Simulation summary

LDA run on TiSnS4 (Imma), (110) surface, 7.6 Å film finished: theoretical electronic band gap = 0.51 eV
r2SCAN+rVV10 run on L12 MnPt3 (Pm-3m), (111) surface, 11.2 Å film finished: theoretical electronic band gap = 0.00 eV
PBE0@PBE run on MgZnSSe (P3m1), (11-20) surface, 8.1 Å film finished: theoretical electronic band gap = 4.30 eV
HSE06@PBE run on ordered H₂Mg₀.₅Cd₀.₅O₂ (C2/m, monoclinic) finished: theoretical electronic band gap = 4.17 eV
LDA run on 1T-HfS2 (P-3m1), sheet, 1 layer finished: theoretical electronic band gap = 1.04 eV [experiment: bulk HfS2 (P-3m1): band gap = 2.06 eV (20 K, transmittance and thermoreflectance)]
HSEsol run on ordered In₀.₅Ga₀.₅AlS₃ (R3, rhombohedral) finished: theoretical electronic band gap = 2.66 eV
LDA run on cubic perovskite NaTaO₃ finished: theoretical electronic band gap = 2.25 eV [experiment: NaTaO3 (perovskite, Pnma): band gap = 4.0 eV (powder, solid-state synthesis at 850 °C)]
PBEsol run on MoAs(110) (I4₁md, tetragonal), 8.2 Å slab finished: theoretical electronic band gap = 0.00 eV